At the r²SCAN level, ordered Hf0.25Zr0.75C (#221) shows a cell volume per atom of 12.9 Å³ per atom. According to r²SCAN, GaAlZn3CdNa2S8 (#1) (remark: without LO-TO splitting) has a highest optical phonon frequency at Γ of 449 cm⁻¹. At the HISS level, Sn2Ru (#140) (+1% (110) biaxial strain) shows a density of states N(E) averaged over approximately E_F ± 0.2 eV of 0.426 states/eV per atom, a strain energy of 3.231 meV atom⁻¹ and an average of the two in-plane principal stresses (tension taken as positive) of 2.745 GPa. According to HSE, ZnTi (#123) has a cell volume per atom of 15.4 Å³ per atom. At the AK13 level, IrTaGe (#216) shows a reciprocal of the direction-averaged inverse hole effective mass of 0.696 m₀. According to DFT-LDA, In3Al2As2Bi3 (#44) has a wavenumber of the lowest-lying optical phonon at the Brillouin zone centre (negative if imaginary) of 25.85 cm⁻¹. According to GGA-PBEsol, PdRhY2 (#225) has a ρ(300 K) of 8.4 μΩ-cm. At the GGA-PBEsol level, BiIrSe (#198) shows a formation energy of -0.26 eV per atom. According to PET-OMAD-S (machine-learned potential), Cd5PbTe5S (#146) has a bulk modulus of 36 GPa. At the r²SCAN level, Tl2LiKO2 (#8) shows a calculated density of 6.267 g cm⁻³, an average nearest-neighbor distance ⟨d_NN⟩ of 2.228 Å, an a-axis lattice constant of 13.43 Å, a cell length b of 3.437 Å, a cell length c of 5.765 Å and a β angle of the conventional unit cell of 104.1 degrees. According to HISS, ZnAgPd2 (#225) (at p = 16 GPa) has a cell volume per atom of 13.9 Å³ per atom. According to HSE, ScGaRb2O4 (#10) (remark: doubtful) has a reciprocal of the direction-averaged inverse hole effective mass of 1.247 m₀. According to PET-OMAD-S (machine-learned potential), hydrophilite (CaCl2) has a cell volume per atom of 27.7 Å³ per atom. In the lab, it shows a volume of 28.09 Å³/atom (diffraction). At the DFT-LDA level, GaAlS2Se (Cm) shows a bulk modulus of 39 GPa. According to PET-OMat-S (machine-learned potential), Al6PAs3Sb2 (#156) has a bulk modulus of 60 GPa. At the vdW-DF-cx level, In2AlP2Sb (P3m1) shows a density of states N(E) averaged over approximately E_F ± 0.2 eV of 0.049 states/eV per atom. According to SG4, Al4Ba2Si3Ge (#115) has a formation energy of -0.32 eV per atom. At the PET-OMat-S (machine-learned potential) level, Co4AlNb (#216) shows a cell volume per atom of 12.2 Å³ per atom. According to DFT-LDA, RuSc2P (#38) has a theoretical band gap of 0.00 eV. At the SCAN level, Ni2CuIn (Pmmm) shows a formation energy of 0.00 eV per atom. At the GGA-PBEsol level, Ba2PBr (#166) shows a formation energy of -1.64 eV per atom. At the PET-MAD-S 1.6 (machine-learned potential) level, Lu2SiO5 (I41/amd) shows a cell volume per atom of 13.9 Å³ per atom. When Lu2SiO5 (C2/c) is measured, the volume is 12.86 Å³/atom (293 K, diffraction). At the GGA-PBEsol level, cuprite (Cu2O) (shear strain of +1.5% between the [110] and [001] directions) shows a strain energy of 0.037 meV atom⁻¹ and a τ_shear of 0.064 GPa. According to PET-MAD-S 1.6 (machine-learned potential), ordered Sn0.125Si0.875 (#38) (+0.75% uniaxial strain parallel to [001]) has a κ_l,avg (300 K) of 45.37 W/m-K and an average κ_L at 300 K (isotopically pure) of 50.13 W/m-K.